We ran HSE06@PBE on orthorhombic NbO5Ta (space group Pmm2) ([100]–[001] shear strain: +1.12%) and found that its calculated band-gap energy is 3.9 eV.

When OsRh3B8 (space group Amm2) (-2.4% biaxial strain in the (001) plane, other dimensions held) is calculated with DFT-r2SCAN, the calculated band-gap energy is 0.0 eV.

When hexagonal NW (space group P63mc) (-3.6% equibiaxial strain in (0001)) is calculated with SCAN, the calculated band-gap energy is 0.0 eV.

We ran GW (G0W0 from PBEsol) on hexagonal B3InN4 (space group P-6m2) and found that its calculated band-gap energy is 1.3 eV.

We ran GW (G0W0 from PBEsol) on trigonal S2SeZn3 (space group P3m1) (+1.2% equibiaxial strain in (11-20)) and found that its calculated band-gap energy is 2.1 eV.

When W3MoS8 (space group P-6m2) (+0.75% shear strain between [1-100] and [0001]) is calculated with HSE06@PBE, the calculated band-gap energy is 1.3 eV. As measured, Mo0.25W0.75S2 (alloy, P63/mmc) has a band gap of 2.27 eV (1 layer, 300 K, scanning tunnelling spectroscopy).

We ran PBE+D3(BJ) on hexagonal S4SbV (space group P-6m2) (ferromagnetic (10-10) planes stacked antiferromagnetically) and found that its calculated band-gap energy is 0.0 eV.

We ran GW (G0W0 from LDA) on orthorhombic O4TaY (space group Cmmm) and found that its calculated band-gap energy is 4.5 eV. Experiment gives O4TaY (phase not stated) an optical gap of 5.1 eV (undoped, absorption and luminescence spectra).

When vacancy-ordered double perovskite Cl6Cs2Sn is calculated with PBE0@PBE, the calculated band-gap energy is 4.8 eV. When it is measured, the optical gap is 4.53 eV (powder, diffuse reflectance).

We ran DFT-r2SCAN on orthorhombic ClCuMgP (space group Pmm2) and found that its calculated band-gap energy is 0.0 eV.

We ran DFT-PBE on trigonal AgCoCuPd (space group P3m1) (+0.8% equibiaxial strain in (0001)) and found that its calculated band-gap energy is 0.0 eV.

We ran mBJ on Si5GeN8 (space group Pm) (+2.4% uniaxial strain along [010]) and found that its calculated band-gap energy is 5.1 eV.

We ran HSE06@PBE on InGaP2 (space group P3m1) and found that its calculated band-gap energy is 1.3 eV. Experimentally, InGaP2 (phase not stated) has a band gap of 1.8 eV.

We ran PBE0 on anatase (O2Ti) and found that its calculated band-gap energy is 4.4 eV. In the lab, O2Ti (I41/amd) shows a band gap of 3.28 eV (anatase, commercial powder, 9 m2/g).

When tetragonal BrCl5Cs2Tl2 (space group I4mm) (under uniaxial strain of -3.6% in the [100] direction, other dimensions fixed) is calculated with HSE06@PBE, the calculated band-gap energy is 1.1 eV.

When monoclinic CdO2Sn (space group Pm) is calculated with HSE06@PBE, the calculated band-gap energy is 0.8 eV.

We ran vdW-DF-C09 on hexagonal Fe6Ge3LuSi3 (space group P-6m2) and found that its calculated band-gap energy is 0.0 eV.

We ran DFT-PBE on orthorhombic CoFeNiPt (space group Pmmm) (-0.8% equibiaxial strain in (001)) and found that its calculated band-gap energy is 0.0 eV.

We ran PBE+D3(BJ) on hexagonal GaGeLi (space group P63mc) ((0001) biaxial strain, ε_∥ = +2%, ε_⊥ = 0) and found that its calculated band-gap energy is 0.0 eV.

When monoclinic HfSe4Zr (space group P21/m) (uniaxially strained by -2% along [100]) is calculated with DFT-PBE, the calculated band-gap energy is 0.6 eV.

We ran DFT-PBEsol on a 2D form of Sb3ScSe2Te4 (uniaxial ΔL/L_0 = +2.4% along the in-plane direction orthogonal to a shortest lattice vector) and found that its calculated band-gap energy is 0.7 eV.

We ran PBE0 on monoclinic MoSi4W (space group P2) (+1% equibiaxial strain in (100)) (remark: doubtful: the step to a band edge, which was taken from another method's bands, may not hold here) and found that its calculated band-gap energy is 1.0 eV.

We ran DFT-HSE06 on Pb4Sn2Bi2O13 (space group Imm2) and found that its calculated band-gap energy is 2.0 eV.

When rhombohedral Ga2SSe (space group R3m) (at 3 GPa) is calculated with HSE06@PBE, the calculated band-gap energy is 1.6 eV.